Q: What does r2SCAN give for a 2D slab of ordered W0.5Mo0.5Se1.5Te0.5 [C2/m] (layer number N = 1)?
A: The theoretical band gap is 1.45 eV.

Task: estimate the PBE+D3(BJ) result for ordered ZnSe0.5Te0.5 [P2].
Answer: theoretical band gap 0.48 eV
When ZnSe0.5Te0.5 (alloy, F-43m) is measured, the band gap is 2.12 eV.

Task: estimate the HSE06@PBE result for a (001) film of HfO2 (about 8 Å thick, with Ge for the outermost Hf).
Answer: theoretical band gap 4.33 eV

Task: estimate the HSE06 result for the (110) surface of galena (PbS) [Fm-3m] (10.6 Å film).
Answer: theoretical band gap 0.48 eV
In experiments on bulk PbS (NaCl type, Fm-3m), the band gap is 0.42 eV.

Q: What does r2SCAN+D3(BJ) give for ordered Sn0.5Ge0.25Si0.25 [R3m]?
A: The theoretical band gap is 0.24 eV.

Q: What does PBE0@PBE give for a rhombohedral CdO3Sn(11-20) slab (8.2 Å slab)?
A: The theoretical band gap is 3.30 eV.
Experiment gives bulk CdO3Sn (ilmenite, R-3) a band gap of 3.07 eV.

Task: estimate the HSEsol result for a film, in (100) orientation, of ordered Hf0.5Ti0.5O2 (about 12 Å thick, orientation given in the ordered crystal's axes, with tellurium in place of the outermost oxygen).
Answer: theoretical band gap 1.24 eV

Q: What does PBE give for GeSe2 [P3_121]?
A: The theoretical band gap is 0.98 eV.
Experiment gives GeSe2 (amorphous) an optical gap of 2.2 eV (optical absorption).

Task: estimate the rSCAN result for Al3Pt2 [P-3m1].
Answer: theoretical band gap 0.00 eV

Q: What does PBEsol give for an ordered Hf0.5Zr0.5Si(010) slab [Pmc2_1] (5.3 Å slab)?
A: The theoretical band gap is 0.00 eV.

Task: estimate the PW91 result for the (100) surface of NbMo2 [Fmmm] (8.0 Å film).
Answer: theoretical band gap 0.00 eV

Q: What does r2SCAN+D3(BJ) give for the (11-20) surface of In3P2As [P3m1] (6.4 Å film)?
A: The theoretical band gap is 0.87 eV.

Q: What does HSE06@PBE give for an O5Ta2(010) slab [Cmmm] (6.6 Å slab)?
A: The theoretical band gap is 3.74 eV.
As measured, bulk O5Ta2 (phase not stated) has a band gap of 3.9 eV.

Q: What does PBE give for arsenopyrite AsFeS?
A: The theoretical band gap is 0.81 eV.
Experimentally, AsFeS (P21/c) has a band gap of 0.78 eV.

Task: estimate the LDA result for SrHfSb6 [P4/mmm].
Answer: theoretical band gap 0.00 eV

Q: What does AM05 give for ordered Cs0.5Rb0.5H2PO4 [Pm]?
A: The theoretical band gap is 5.12 eV.

Task: estimate the HSE06@PBE result for CdSe3Te3Zn5 [P31m].
Answer: theoretical band gap 1.48 eV

Task: estimate the HSEsol result for an ordered Si0.5Ge0.5(001) slab [Pmma] (H-terminated 11.1 Å slab).
Answer: theoretical band gap 1.77 eV
Experiment gives Si0.5Ge0.5 (alloy, amorphous) an optical gap of 1.45 eV (film, hydrogenated a-Si,Ge:H, about 50 at.% Ge, glow discharge, Tauc plot).

Q: What does PBE give for a (100) film of MgF2 (about 9 Å thick, with Cl for the outermost F)?
A: The theoretical band gap is 3.35 eV.

Task: estimate the PBE+D3 result for an ordered Ga0.5Al0.5Sb(100) slab [P-4m2] (19.6 Å slab).
Answer: theoretical band gap 0.59 eV

Q: What does r2SCAN give for an AlO4Ta(100) slab [C2/m] (5.8 Å slab)?
A: The theoretical band gap is 4.83 eV.

Task: estimate the HSEsol result for the (0001) surface of trigonal Te [P3121] (15.9 Å film).
Answer: theoretical band gap 0.00 eV
In the lab, bulk Te (hexagonal, P3121) shows a band gap of 0.32 eV (electrical conductivity).

Q: What does RPBE give for the (11-20) surface of Ga2Te3 [R-3m] (4.1 Å film)?
A: The theoretical band gap is 1.13 eV.
Experimentally, bulk Ga2Te3 (sphalerite type, F-43m) has a band gap of 1.1 eV.

Task: estimate the HSEsol result for InS [P-6m2].
Answer: theoretical band gap 1.51 eV
In experiments on InS (Pnnm), the band gap is 1.9 eV (single crystal, 300 K, optical measurements).